Lattice constant a: theory against experiment

HgY (Pm-3m). Calculations give 3.706 Å with r2SCAN, 3.727 Å with PBE and 3.666 Å with PBEsol. Measurements give 3.677 Å (CsCl type).

Hf6Co16Ge7 (Fm-3m). Calculations give 11.51 Å with PBE. Experiment gives 11.566 Å (Mg6Cu16Si7 type).

Ni3Si (Pm-3m). Calculations give 3.462 Å with HSE06, 3.459 Å with PBE0 and 3.461 Å with PBEsol. Measurements give 3.497 Å (L1_2) and 3.507 Å (Cu3Au type).

LiUN2 (I41/amd). Calculations give 4.324 Å with PBEsol. In the lab it is 4.391 Å (diffraction).

TlGaSe2 (I4/mcm). Calculations give 7.952 Å with PBEsol, 8.131 Å with r2SCAN and 7.825 Å with LDA. Experiment gives 8.053 Å (diffraction).

half-Heusler ErPdBi. Calculations give 6.634 Å with r2SCAN, 6.642 Å with PBEsol and 6.627 Å with PBE0. In the lab it is 6.595 Å (300 K, powder X-ray diffraction).

alpha-NiS (P63/mmc). Calculations give 3.45 Å with PBE, 3.413 Å with r2SCAN and 3.406 Å with PBEsol. Measurements give 9.616 Å (hexagonal), 3.439 Å (NiAs type, form stable above 485 C), 3.42 Å (β, B8) and 3.439 Å (hexagonal NiAs type (alpha), 293 K, diffraction).

HfSSe (P-3m1). Calculations give 3.69 Å with r2SCAN+rVV10, 3.657 Å with PBE+D3(BJ) and 3.673 Å with rev-vdW-DF2. Experiment gives 3.682 Å (CdI2 type) and 3.694 Å (CdI2 type).

La5Sn3I (P63/mcm). Calculations give 9.789 Å with r2SCAN. Experiment gives 9.673 Å (diffraction).

CuSiO3·H2O (R-3). Calculations give 14.57 Å with PBEsol, 14.57 Å with r2SCAN and 14.62 Å with PBE0. Experiment gives 14.61 Å (dioptase (phenacite type), 298 K, X-ray diffraction), 14.698 Å (diffraction) and 14.597 Å (diffraction).

rhombohedral BiI3 (R-3). Calculations give 7.749 Å with HSE06, 7.836 Å with PBE and 7.701 Å with r2SCAN. In the lab it is 7.512 Å (polycrystal).

Zr5GaSn3 (P63/mcm). Calculations give 8.695 Å with r2SCAN. Experiment gives 8.66 Å (powder, X-ray diffraction).